{"compound": "rock-salt ScS", "space_group": "Fm-3m", "experiment": "band gap = 0 eV (metallic, no gap)", "method": "LAK", "theoretical bandgap energy [eV]": 0.00}
{"compound": "Ge2NbO8Zr", "space_group": "Immm", "system": "P = 5 GPa", "method": "HSE", "theoretical bandgap energy [eV]": 0.00}
{"compound": "BaClLaO2", "space_group": "P4mm", "method": "DD-r2SCANH", "theoretical bandgap energy [eV]": 5.77}
{"compound": "AsK2Li", "space_group": "R3m", "method": "r2SCAN+D3(BJ)", "remark": "doubtful: it relaxed to a cell whose proportions differ from the given one's by over 8%", "theoretical bandgap energy [eV]": 1.09}
{"compound": "Cd3HgSTe3", "space_group": "P3m1", "system": "-1.5% [11-20] uniaxial strain, lateral dimensions fixed", "method": "LDA", "theoretical bandgap energy [eV]": 0.00}
{"compound": "AgAuInPd", "space_group": "Pmmm", "method": "WC", "theoretical bandgap energy [eV]": 0.00}
{"compound": "As2Ga3P", "space_group": "I-4m2", "method": "r²SCAN", "theoretical bandgap energy [eV]": 1.36}
{"compound": "F6NaSb", "space_group": "R-3", "method": "LDA", "theoretical bandgap energy [eV]": 4.61}